First-principles data

Crystal; Symmetry; System; Theory; Remark; Work function [eV]; measured
indium; P63/m; (0001) face, 9.8 Å film; HSE06; -; 4.03; In (I4/mmm): work function = 4.12 eV
Nb2CSSe; P3m1; two-dimensional (2D) nanosheet, 1 layer; TM; doubtful; 5.03; -
BaPdAg2; R-3m; (10-10) surface, 8.0 Å film; HSE06; doubtful: the cells may differ in a second way, such as a distortion that only some of them made, so their differences needn't come from the stated change; 3.38; -
TiCo2Si; -; (110)-oriented slab, about 8 Å thick, with Rh for the outermost Co; SOGGA; -; 4.37; -
Hf2RhZn; P4/mmm; (110) face, 4.6 Å film; r²SCAN+rVV10+SOC; -; 4.38; -
SrCu2Si2; I4/mmm; (100) face, 6.2 Å film; r²SCAN; -; 3.86; -
MnNi3; P63/mmc; (0001) surface, 6.1 Å film; HISS; doubtful; 4.20; -
W4MoS6Te4; -; Br on the S site (Br_S) (site 2 of 6) in a sheet, 1 in 18; PBEsol; doubtful; 3.54; -
BaMgPdAl; R3m; (11-20) face, 11.2 Å film; HSE12s; -; 2.97; -
Nb4RhPt3; P4/mmm; (110) surface, 3.9 Å film; r²SCAN+SOC; -; 4.26; -
Ti3AuAl2; P4/mmm; (110) face, 8.0 Å film; HSE06; -; 4.17; -
Rh4Pt5Zn; P4/mmm; (101) face, 8.1 Å film; PBEsol; -; 5.02; -
Ga6Se5S; -; neutral missing Ga atom (V_Ga) (site 1 of 6) in a sheet, 36-atom cell; r²SCAN; doubtful; 5.99; -
ScZr2Zn6; -; (10-10)-oriented slab, about 13 Å thick ({11-20} on the underlying hexagonal axes), with Li for the outermost Zn; HSE06; -; 4.16; -
Nb2Ru3Al; P4/mmm; (101) surface, 11.7 Å film; r²SCAN+SOC; -; 3.55; -
Co5CuGa4; P4/mmm; (110) surface, 8.0 Å film; r²SCAN; doubtful; 4.51; -